Q: What does LDA give for Cs2NaLaBr2Cl4 [P4/mmm] (P4/mmm order with 33% unlike pairs)?
A: The volume per atom is 34.1 Å³ per atom.

Q: What does PET-OMat-S (machine-learned potential) give for Cs4Mg2Cd2Sb3As [Fmm2] (at 1.5 GPa)?
A: The volume per atom is 34.0 Å³ per atom.

Q: What does PBEsol give for plutonium [Fddd] (+2.4% biaxial strain in the (010) plane)?
A: The volume per atom is 17.2 Å³ per atom.
As measured, unstrained Pu (P21/m) has a volume of 20.03 Å³/atom (diffraction).

Task: estimate the r²SCAN+D4 result for La4In5O13 [Pbam].
Answer: volume per atom 14.1 Å³ per atom

Task: estimate the rev-vdW-DF2 result for Sn3GeS4Se4 [P2/m].
Answer: volume per atom 23.9 Å³ per atom

Q: What does r2SCAN give for CdPt5Pd2 [I4/mmm]?
A: The volume per atom is 15.5 Å³ per atom.

Task: estimate the mBEEF result for chalcopyrite cadmium tin arsenide [I-42d] (+3% biaxial strain in the (001) plane).
Answer: volume per atom 29.3 Å³ per atom

Q: What does SevenNet-l3i5 (machine-learned potential) give for MgCu2SiS4 [Pmn21] (+1% biaxial strain in the (001) plane)?
A: The volume per atom is 19.2 Å³ per atom.
As measured, unstrained MgCu2SiS4 (Pmn21) has a volume of 18.83 Å³/atom (293 K, diffraction).

Task: estimate the PBEsol result for TiTa4W5 [P4/mmm].
Answer: volume per atom 16.3 Å³ per atom

Task: estimate the rVV10 result for C8H8N18O8 [P-1] (+2% biaxial strain in the (001) plane).
Answer: volume per atom 10.3 Å³ per atom
In the lab, unstrained C8H8N18O8 (P-1) shows a volume of 10.31 Å³/atom (85 K, diffraction).

Task: estimate the PBEsol result for CdOsF6 [R-3].
Answer: volume per atom 14.5 Å³ per atom

Task: estimate the PET-MAD-S 1.6+D3(BJ) (machine-learned potential) result for Mg2HgZn2Te5 [I-4m2].
Answer: volume per atom 31.3 Å³ per atom

Q: What does PET-MAD-S 1.6 (machine-learned potential) give for CaLaAuSSe2 [Cmcm]?
A: The volume per atom is 25.1 Å³ per atom.

Task: estimate the GFN1-xTB (tight binding) result for TaMo3Se8 [P-6m2] (remark: doubtful: it relaxed to a cell whose proportions differ from the given one's by over 8%).
Answer: volume per atom 19.8 Å³ per atom

Task: estimate the r²SCAN+D3(BJ) result for Bi3AsS2Te4 [R3m].
Answer: volume per atom 29.8 Å³ per atom

Q: What does rev-vdW-DF2 give for Cu4HfZrSe6 [Pm] (-1.6% uniaxial strain along [010])?
A: The volume per atom is 21.4 Å³ per atom.

Q: What does Stillinger-Weber (force field) give for Hg3Zn3Se4Te2 [P3m1] (-4.5% uniaxial strain along [0001])?
A: The volume per atom is 26.7 Å³ per atom.

Q: What does LDA give for HfCuGa2 [Cmcm]?
A: The volume per atom is 15.0 Å³ per atom.

Task: estimate the LDA result for tetragonal TaRu (+0.5% biaxial strain in the (100) plane).
Answer: volume per atom 15.3 Å³ per atom
Experimentally, unstrained TaRu (P4/mmm) has a volume of 15.79 Å³/atom (diffraction).

Q: What does PBEsol give for Cu2Ga2SSe3 [P1]?
A: The volume per atom is 20.6 Å³ per atom.

Task: estimate the PBEsol result for cadmium hexafluorozirconate [P-31c].
Answer: volume per atom 16.3 Å³ per atom

Task: estimate the rVV10 result for C4Cl6 [C2/m].
Answer: volume per atom 23.8 Å³ per atom

Q: What does r2SCAN give for zinc sulfide [P3m1]?
A: The volume per atom is 19.6 Å³ per atom.
Measurements on ZnS (10-layer polytype, P63mc) find a volume of 19.76 Å³/atom (diffraction).

Q: What does rVV10 give for rhenium hexafluoride [R-3]?
A: The volume per atom is 13.9 Å³ per atom.